First-principles data

* cubic Ni2MnGa (space group Fm-3m, No. 225): r2SCAN+rVV10 spin moment of nickel 0.55 μB, spin moment of manganese 3.63 μB [lab value: ordered moment = 0.24 μB (L2_1, for Ni, extrapolated to 0 K by fit, polarised neutron scattering), ordered moment = 3.05 μB (for Mn, 220 K, powder neutron diffraction)]
* erlichmanite (OsS2): LAK mean atomic volume 15.4 Å3/atom [lab value: volume = 14.79 Å³/atom (diffraction)]
* wittichenite (BiCu3S3): DFT (PBE) mean atomic volume 19.8 Å3/atom [lab value: volume = 19.26 Å³/atom (diffraction)]
* full-Heusler Co2MnSn: BEEF-vdW, with its ensemble's spread E_f -0.12 eV/atom [lab value: formation enthalpy = -62.5 kJ/mol, or -0.162 eV per atom (give or take 0.029, at 298 K, by direct synthesis calorimetry)]